Calculated properties

At the r2SCAN level, triclinic Mg$_3$In$_2$Sn$_6$ (P-1) shows an elastic constant (C44) of 8.1 GPa, an elastic constant (C55) of 4.6 GPa, an elastic constant (C66) of 9.5 GPa, an elastic constant (C14) of 3.0 GPa, an elastic constant (C15) of -2.4 GPa and an elastic constant (C16) of 2.9 GPa.
According to r2SCAN, hexagonal Ca$_2$RhZn$_3$ (P6$_3$/mmc) has a unscreened plasma energy of free electrons of 4.16 eV, a least unscreened plasma energy over polarisations of 3.86 eV, a lowest plasmon of 11.46 eV, a plasmonic quality −ε1/ε2 at 633 nm of 0.44, a sunlight absorbed by an opaque piece of 35 % and a daylight through a 10 nm film of 28 %.
At the r2SCAN level, orthorhombic Sr$_4$AlGe$_3$ (Pmm2) shows a colour CIELAB (L*) of 70, a colour CIELAB (a*) of -5, a colour CIELAB (b*) of -2 and a colour CIELAB (C*) of 5.
According to HSE06, monoclinic Ba$_2$Pd(OH)$_6$ (P2$_1$/c) has a computed band gap of 4.23 eV.
According to r2SCAN, tetragonal BaZn$_2$GaSn (I4mm) has a nearest neighbours (Zn–Ga) of 2.63 Å, a nearest neighbours (Zn–Sn) of 2.77 Å and a nearest neighbours (Ba–Zn) of 3.49 Å.
At the r2SCAN + spin-orbit coupling level, monoclinic K$_2$TcBr$_4$Cl$_2$ (C2/m) shows a magnetic anisotropy constant of 0.59 MJ/m³ and a magnetic anisotropy energy of 0.95 meV per magnetic atom.
According to r2SCAN, orthorhombic PrNiGe (Pnma) has an absorption of a small sphere in water (400 to 700 nm) of 13 μm²/μm³ and an absorption of a small sphere in water (700 to 1350 nm) of 6.7 μm²/μm³.
At the r2SCAN+rVV10 level, monoclinic antimony oxysulfide (C2/m) shows a volume of 21.9 Å³/atom. Experimentally, Sb2OS2 (P-1) has a volume of 22.01 Å³/atom (diffraction).